DFT results

| Compound | Symmetry | Theory | Remark | E_f [eV atom⁻¹] | observed |
|---|---|---|---|---|---|
| Ti3In3Al2 | P-62m | LDA | - | -0.26 | - |
| La4N2S3 | C2/c | optB88-vdW | doubtful: it includes the strain energy of another functional's geometry | -2.14 | - |
| Sn3Si2C3 | Fmm2 | PBEsol | doubtful: it relaxed to a cell whose proportions differ from the given one's by over 8% | 0.63 | - |
| Hf2ZrRh | P4/mmm | r2SCAN+SOC | - | -0.47 | - |
| In5GaP4Sb2 | P3m1 | HSE06 | doubtful: it includes the strain energy of another functional's geometry | -0.23 | - |
| MgGa2Se2STe | P1 | PET-OMat-S (machine-learned potential) | - | -0.73 | - |
| CsRbLi4Bi2 | Pmm2 | PBEsol | - | -0.51 | - |
| Mo4GaGeC2 | P-6m2 | r2SCAN | - | -0.12 | - |
| Zr2PtCuAl4 | Amm2 | r2SCAN+SOC | - | -0.71 | - |
| Ta2VB4 | Immm | PBEsol | - | -0.80 | - |
| KGeO6I | P312 | r2SCAN | - | -1.18 | - |
| SnC2N4 | Pn-3m | r2SCAN | - | 0.34 | - |
| Sr2CrNbO6 | C2/m | r2SCAN+rVV10 | not the ground state; doubtful: it includes the strain energy of another functional's geometry | -3.15 | - |
| andalusite (Al2SiO5) | - | SevenNet-0 (machine-learned potential) | - | -2.97 | formation enthalpy -2592 kJ/mol (298 K, NIST-JANAF thermochemical tables) |
| Ca2AgCd | P4/mmm | optB88-vdW | - | -0.38 | - |
| Mo2N | Pnnm | r2SCAN+SOC | - | -0.31 | Mo2N (phase not stated): formation enthalpy -19.5 kcal/mol (298.15 K, combustion calorimetry) |